Computed values

PBEsol predicts that Hf4AgHgN2 [P-3m1, #164] (2/2 superlattice) has an E_form of -1.02 eV/atom. MACE-MPA-0 (machine-learned potential) gives fluorite CeO2 a cell volume per atom of 13.6 A^3/atom. As measured, CeO2 (Fm-3m) has a volume of 13.20 Å³/atom (diffraction). HSE06 predicts that CoIrNiPtCu6 [Pm, #6] (1/1 superlattice) has a total magnetic moment per atom of 0.36 μ_B/atom. PBEsol predicts that VSnO4 [P-421m] (2 + 2 superlattice) has a calculated electronic band gap of 0.00 eV. BLYP predicts that FeCo2Ni2 [P4/m, #83] (1/1 superlattice) has an electronic density of states near the Fermi level (within about 0.4 eV) of 1.019 states/eV per atom, a spin polarisation of the electronic states near the Fermi level of -57.87 % and a maximum spin magnetic moment on a single atom of 2.626 μB. WC predicts that Ni2Sn3 [P-3m1] has an electronic density of states near the Fermi level (within about 0.4 eV) of 0.553 states/eV per atom. LDA (VWN) predicts that YNi2Sb [P63/mmc, #194] has a calculated electronic band gap of 0.00 eV. r²SCAN predicts that wurtzite GaAs has a cell volume per atom of 22.8 A^3/atom. Experimentally, GaAs (F-43m) has a volume of 22.59 Å³/atom (diffraction).